Computed values

1. rhombohedral PdFeSi₄ [R-3m, No. 166], under biaxial strain of -0.75% in the (0001) plane: DFT (r2SCAN) DOS near E_F (about ±0.2 eV) 0.287 states/eV per atom, E_strained − E_unstrained 1.596 meV/atom, average in-plane stress (tensile positive) -2.439 GPa
2. YLuTa2O8 [P2]: DFT-PBEsol a-axis lattice constant 5.065 angstrom, lattice parameter b 5.380 angstrom, cell length c 5.243 angstrom, D_calc 8.817 g/cm^3, mean NN distance 1.972 angstrom, conventional-cell β 96.49 °
3. rhombohedral SnGe₂N₄ [R3m, No. 160], under biaxial strain of +0.8% in the (0001) plane: DFT-PBE computed minimum direct band gap 0.646 eV
4. L21 SnMnNi₂: WC atomic volume 13 Å^3/atom; vs expt.: volume 13.85 Å³/atom (diffraction)
5. TaNbV2O10 [Pm]: PET-MAD-S 1.6 (machine-learned potential) (remark: doubtful: it relaxed to a cell whose proportions differ from the given one's by over 8%) atomic volume 16 Å^3/atom
6. tetragonal tetrafluorogermane (GeF₄) [I4/mmm, No. 139]: PBE+D3(BJ) (remark: doubtful) cell length c 9.023 angstrom
7. cubic perovskite potassium trifluoromagnesate [Pm-3m, No. 221], under biaxial strain of +3.6% in the (001) plane: PET-OMAD-S (machine-learned potential) E_strained − E_unstrained 14.15 meV/atom, average in-plane stress (tensile positive) 4.595 GPa
8. monoclinic Au₄O₃S₃ [C2, No. 5], under biaxial strain of +3% in the (001) plane: vdW-DF-C09 (remark: doubtful: the gap is so narrow that the bands may be crossed or inverted) computed energy gap 0.1 eV
9. rhombohedral In₂LuLaO₆ [R32, No. 155]: DFT-PBEsol average electron effective mass 0.39 mₑ
10. trigonal Zn₅Mg₃S₇Se [P3m1, No. 156], under biaxial strain of -1% in the (11-20) plane: PET-OMat-S (machine-learned potential) atomic volume 21 Å^3/atom
11. monoclinic SnGe₄Se₅ [Cm, No. 8], ε_biax = -3% in the (001) plane, all other strains zero: DFT-PBEsol E_strained − E_unstrained 18.54 meV/atom, average in-plane stress (tensile positive) -4.514 GPa
12. zinc-blende ZnO, under uniaxial strain of +1.5% in the [111] direction: PBE+D3(BJ) computed minimum direct band gap 0.734 eV; vs expt.: unstrained ZnO (zinc blende, F-43m): band gap 3.27 eV